B2AsP in Pmc2_1 by MS2 (remark: doubtful: it includes the strain energy of another functional's geometry) -> E_f -0.3 eV atom⁻¹
HfSc2Au in P4/mmm by r2SCAN -> volume 21 A^3/atom
MoTaO4 in P2/m by r²SCAN+D3(BJ) -> E_f -2.3 eV atom⁻¹
indium metal in I4/mmm by HSE12s -> mean density of states in a window of roughly ±0.4 eV centred on EF 0.395 states/eV per atom
LaAlTe2 in Pm by r2SCAN -> average nearest-neighbor distance for tellurium atoms 2.755 angstrom
ZrTiMo2Mg2C2 in P3m1, superlattice period 1 + 1 by LDA (remark: doubtful: it includes the strain energy of another functional's geometry) -> E_f -0.3 eV atom⁻¹
AgNi in Cmmm by EAM (force field) -> θD^el 258.5 K
TiTcPdAl in F-43m by PBEsol -> volume 14 A^3/atom
ordered GeSe0.5Te0.5, isolated sheet, untwisted bilayer, Se over deeper-lying Ge by rev-vdW-DF2 (remark: doubtful) -> workfunction 3.7 eV
Pt2Al in I4/mmm by optPBE-vdW -> calculated electronic band gap 0.0 eV
TaPd3 in Pmmn by PBEsol -> volume 15 A^3/atom; vs measured: TaPd3 (I4/mmm): volume 15.01 Å³/atom (diffraction)
AlGaSe3 in Pmm2, 1 + 1 superlattice by PET-MAD-S 1.6 (machine-learned potential) -> volume 25 A^3/atom
TaOF2 in P4/mmm by PBEsol -> refractive index at 589 nm 0.126, refractive index at 193 nm 1.320, extinction coefficient at 193 nm 0.476
lithium metathioborate in I-42d by r²SCAN+D4 -> onset energy of strong light absorption (abs. coeff. 10/μm) 4.890 eV, reflectance R at λ = 589 nm 17.52 %, refractive index at 589 nm 2.440, extinction coefficient at 589 nm 0.000, refractive index at 193 nm 3.198, extinction coefficient at 193 nm 1.725
AlGaSnBi2 in P4/nmm, superlattice period 1 + 1 by PBEsol -> reflectance R at λ = 589 nm 82.46 %, refractive index at 589 nm 1.859, extinction coefficient at 589 nm 5.851, refractive index at 193 nm 0.353, extinction coefficient at 193 nm 2.023
CsAuHgSe2 in Cmme by PBEsol -> E_f -0.5 eV atom⁻¹
calcium dioxide in I4/mmm by r2SCAN (remark: doubtful: two programs disagree under PBEsol) -> harmonic average of the effective mass of holes over crystal directions 2.003 m₀
β-MoGe2 in I4/mmm by r²SCAN-L -> mean density of states in a window of roughly ±0.4 eV centred on EF 0.246 states/eV per atom
L12 Pt3Ag by r2SCAN -> volume 16 A^3/atom; vs measured: volume 14.83 Å³/atom (diffraction)
TaNbCr3Co in P2/c, superlattice period 2 + 2 by SOGGA -> mean density of states in a window of roughly ±0.4 eV centred on EF 1.319 states/eV per atom, spin polarization P close to the Fermi level -0.57 %, largest local magnetic moment (spin contribution) 0.387 μB
Y2Ir2AlGa2 in Cm by PBEsol -> E_f -0.8 eV atom⁻¹
Am2O2BrCl in P2_1/m, superlattice period 2 + 2 by PBEsol+U+SOC -> largest local magnetic moment (spin contribution) 5.683 μB, maximum absolute m_orb over all atomic sites 2.058 μB
BaAuAs in P6_3/mmc by optPBE-vdW -> reflectance R at λ = 589 nm 52.50 %, refractive index at 589 nm 3.599, extinction coefficient at 589 nm 3.026, refractive index at 193 nm 1.492, extinction coefficient at 193 nm 1.780
MgZnSbN3 in Cm, 2 + 2 superlattice by r2SCAN -> me* 0.15 m₀